Simulation summary

In experiments on NaBeSb (P63/mmc), the volume is 23.10 Å³/atom (diffraction). When NaBeSb (space group P63/mmc, #194) is calculated with r²SCAN, the cell volume per atom is 23.1 A^3/atom.
When MoCo5 (space group P-62m, #189) is calculated with PET-OMat-S (machine-learned potential), the cell volume per atom is 11.3 A^3/atom.
We ran r2SCAN+rVV10 on TaNbCo4Al6 (space group I4/mmm, #139) and found that its ΔHf is -0.46 eV atom⁻¹.
When In3AlAs3Sb (space group Pmm2) is calculated with PBEsol (remark: without LO-TO splitting), the highest phonon wavenumber at q = 0 (without LO–TO splitting) is 331 cm^-1.